Calculated properties

At the HSE level, Sr2Ca(BO3)2 [C2/m] shows an average volume per atom of 12.6 Å³/atom.
According to r²SCAN+rVV10, tetragonal Hg22Mg8AgGdTe32 [P-42m] has an average volume per atom of 34.5 Å³/atom.
At the r²SCAN+rVV10 level, Li7BiS2 [C2/m] shows an average volume per atom of 16.9 Å³/atom.
According to r²SCAN, ilmenite sodium bismuthate [R-3] has an average volume per atom of 14.3 Å³/atom. When NaBiO3 (R-3) is measured, the volume is 14.31 Å³/atom (diffraction).